Simulation summary

Compound & Space group & Method & est. Ce(III) 5d-to-4f transition energy in emission [eV] \\
\hline
gadolinium oxide fluoride & R-3m & an estimate of Ce³⁺'s light (r2SCAN+U ΔSCF and a learned potential's force constants, scaled to measurement) & 3.08 \\
Cs$_{2}$CaF$_{4}$ & I4/mmm & an estimate of Ce³⁺'s light (r2SCAN+U ΔSCF and a learned potential's force constants, scaled to measurement) & 3.72 \\
BaMg$_{2}$Ga$_{2}$N$_{4}$ & P4/m & an estimate of Ce³⁺'s light (r2SCAN+U ΔSCF and a learned potential's force constants, scaled to measurement) & 2.18 \\
CaMgS$_{2}$ & R-3m & an estimate of Ce³⁺'s light (PBEsol ΔSCF and a learned potential's force constants, scaled to measurement) & 2.60 \\